Simulation summary

formula; symmetry; system; method; remark; calculated band gap [eV]; lab value
C₄H₇I₂NS₂; Cc; +2.4% axial strain along [010] at fixed cross-section; DSH+SOC; -; 4.09; -
Nb1 S6 Sn1 Zr1; P3m1; -; r2SCAN+rVV10; -; 0.00; -
LaNiPtSn2; P4/nmm; -; r2SCAN+rVV10; -; 0.00; -
Au1 Ga1 O2; P6₃/mmc; -; HSE06; doubtful: differences from other cells or methods may come from unequal k-meshes, smearings or other settings; 1.06; -
Au2 Cu1 Te4 Ti1; I4̄2m; -; GGA-PBEsol; -; 0.00; -
C3 Hf4 Se1; Cmmm; -; rMS-RPBEl; -; 0.00; -
Ba2 Ir1 La1 O6; C2/m; (001)-plane biaxial strain: +1%, cell clamped out of plane; GGA-PBEsol; -; 0.00; -
Cs1 Ga1 Se3; Cc; +1.5% shear deformation between [100] and [010]; HSE06; -; 2.84; Cs1 Ga1 Se3 (P21/c): optical gap = 2.17 eV (at an unstated temperature, by diffuse reflectance, on a powder)